ThCoNi4 (Amm2)
functional: DFT (r2SCAN)
maximum atomic magnetic moment μ_max: 1.55 μ_B
μ_0M_s: 0.35 T
absolute value of the spin polarization at E_F: 49 %
energy of the lowest non-ferromagnetic order relative to the ferromagnetic state: 94.4 meV per magnetic atom

HgMn4Te4 (mercury manganese telluride) (I4/mmm)
functional: r2SCAN+rVV10
enthalpy of formation: -0.47 eV per atom

Nb2Ni3Si Laves phase
functional: DFT (r2SCAN)
net magnetic moment μ: 0.51 μ_B/atom

Hf2SCl2 (R-3m)
functional: r2SCAN+rVV10
enthalpy of formation: -1.69 eV per atom

Rb3Re3AuAs3 (P63/m)
functional: r2SCAN+rVV10
mass per unit volume: 7.30 g/cm3
ΔE vs. competing phases: 145 meV/atom
cohesive energy (E_coh): 4.19 eV per atom
density of states at the Fermi level: 0.32 per eV per atom

Rh2Te (rhodium telluride) (Pnma)
functional: DFT (PBE)
enthalpy of formation: -0.13 eV per atom

TiW4C5 (titanium tungsten carbide) (R3m)
functional: DFT (r2SCAN)
bulk modulus K: 372 GPa

MgMn4Se5 (P63/mmc)
functional: r2SCAN+rVV10
maximum atomic magnetic moment μ_max: 4.37 μ_B
μ_0M_s: 0.00 T
energy of the lowest non-ferromagnetic order relative to the ferromagnetic state: -144 meV per magnetic atom

Li13Co6RuO20 (lithium cobalt ruthenium oxide) (P2)
functional: r2SCAN+U
mass per unit volume: 4.45 g/cm3
ΔE vs. competing phases: 16 meV/atom
density of states at the Fermi level: 0.17 per eV per atom

Pd2PtGa (P4/mbm)
functional: DFT (r2SCAN)
rigidity modulus: 58 GPa
Young's modulus of elasticity: 159 GPa

D022-TiNi3
functional: DFT (r2SCAN)
mean atomic volume: 11.5 Å³/atom
experiment: TiNi3 (P63/mmc): volume = 11.67 Å³/atom (diffraction)

CoAsTe (P213)
functional: r2SCAN+rVV10
mass per unit volume: 8.18 g/cm3
ΔE vs. competing phases: 30 meV/atom
cohesive energy (E_coh): 3.74 eV per atom

ZnBe5N4 (R3m)
functional: DFT (r2SCAN)
enthalpy of formation: -0.96 eV per atom

half-Heusler ZrPdGe
functional: DFT (r2SCAN)
calculated band-gap energy: 0.74 eV

Ti2NiP2 (titanium nickel phosphide) (Pmc21)
functional: DFT (PBEsol)
mean atomic volume: 13.7 Å³/atom

Ca2CuO2Cl2 (I4/mmm)
functional: DFT (r2SCAN)
spin polarisation of the current along its most favourable direction: 0.0 %
maximum altermagnetic spin splitting: 0.00 eV
mean altermagnetic spin-splitting energy ⟨ΔE⟩: 0.000 eV

KAu3Te2 (potassium gold telluride) (C2/m)
functional: DFT (r2SCAN)
mass per unit volume: 9.02 g/cm3
ΔE vs. competing phases: 92 meV/atom
cohesive energy (E_coh): 2.94 eV per atom
density of states at the Fermi level: 0.06 per eV per atom

KCo2ScO4 (potassium cobalt scandium oxide) (P-3m1)
functional: r2SCAN+rVV10
net magnetic moment μ: 0.00 μ_B/atom

pyrargyrite Ag3SbS3
functional: hybrid DFT (HSE06)
mean atomic volume: 23.7 Å³/atom
experiment: volume = 21.91 Å³/atom (diffraction)

fergusonite TmNbO4
functional: DFT (PBE)
remark: 4f moments left out
net magnetic moment μ: 0.00 μ_B/atom

PuCm2O5 (R-3m)
functional: hybrid DFT (HSE06)
calculated smallest direct gap: 3.16 eV

Cs2CoF6 (cesium cobalt fluoride) (Fm-3m)
functional: constrained RPA (on PBEsol's bands without spin)
constrained-RPA on-site interaction U for the frontier d manifold: 5.6 eV
cRPA Hund's coupling J for the frontier d bands: 0.40 eV
U/W (cRPA, frontier d bands): 2.46
ratio of the intersite electron-transfer energy cost to the hopping-induced orbital broadening: 30.25

Ni3Fe3Nb2O12 (nickel iron niobium oxide) (P1)
functional: DFT (r2SCAN)
mass per unit volume: 5.73 g/cm3
cohesive energy (E_coh): 5.66 eV per atom

cubic NO2
functional: r2SCAN+rVV10
mean atomic volume: 12.2 Å³/atom
experiment: volume = 12.94 Å³/atom (100 K, diffraction)